Calculated properties

compound	symmetry	case	measured	method	remark	formation energy per atom [eV atom⁻¹]
In1 Mg2 Sn1	Cmmm	-	-	DFT-PBE	-	-0.12
Mo3 Ru1 Si8	Cmmm	-	-	PW91	doubtful: it includes the strain energy of another functional's geometry	-0.15
Fe2 La1 Si2	I4/mmm	-	-	DFT (LDA)	doubtful: it includes the strain energy of another functional's geometry	-0.70
As2 Ga1 In1	P3m1	-	-	DFT-PBE	doubtful: it includes the strain energy of another functional's geometry	-0.24
cesium calcium bromide (CsCaBr3)	P63/mmc	-	-	DFT (r2SCAN)	-	-2.34
Cd4 Se3 Te1	P63mc	-	-	r²SCAN+D4	doubtful: it includes the strain energy of another functional's geometry	-0.68
zirconium titanate (ZrTiO4)	C2	-	ZrTiO4 (Pbcn): formation enthalpy -2024.1 kJ/mol, or -3.4964 eV/atom (298 K)	SevenNet-l3i5+D3(BJ) (machine-learned potential)	-	-3.18
manganese bismuth (MnBi)	P63/mmc	-	formation enthalpy -19.7 kJ/mol	SevenNet-0 (machine-learned potential)	-	0.20
Ag1 Ta1 W3	Cm	-	-	DFT-PBEsol	-	0.29
YFe3	R-3m	-	-	DFT-PBE	-	-0.07
2H-WTe2	P63/mmc	sheet, 1 layer	-	DFT (r2SCAN)	doubtful: it includes the strain energy of another functional's geometry	-0.09
SnSi4Ge5	I-4	-	-	DFT-PBE	doubtful: it includes the strain energy of another functional's geometry	0.06
half-Heusler TiPtGe	F-43m	-	-	optB88-vdW	doubtful: it includes the strain energy of another functional's geometry	-0.85
antifluorite K2Se	Fm-3m	-	formation enthalpy -373 kJ/mol (CaF2 structure (C1), 298 K)	PBE+D3	doubtful: it includes the strain energy of another functional's geometry	-1.11
Nb1 P2 Ta1	Pc	-	-	WC	doubtful: it includes the strain energy of another functional's geometry	-1.06
Br4 Cd3 F2	I4/mmm	-	-	DFT (LDA)	-	-1.32
Bi2 Ca1 Mg2	P-3m1	-	-	DFT-PBEsol	-	-0.57
chalcopyrite MgSiAs2	I-42d	-	-	DFT-PBEsol	-	-0.29
S8 V1 Zr1	P422	-	-	DFT-PBE	-	-0.79
Cr1 Se1 Ta3 Te7	-	isolated sheet	-	DFT (LDA)	-	-0.28
C1 Hf1 N1 Zr1	P3m1	-	-	DFT-PBE	doubtful: it includes the strain energy of another functional's geometry	-1.21
Mo1 Nb2 Si8 Ti1	C222	-	-	DFT (r2SCAN)	-	-0.47
As8 Ge1 K4 Na4 Si3	C2	-	-	TPSS	doubtful: it includes the strain energy of another functional's geometry	-0.41
Cs6OBr3Cl	R-3c	-	-	DFT (r2SCAN)	-	-1.90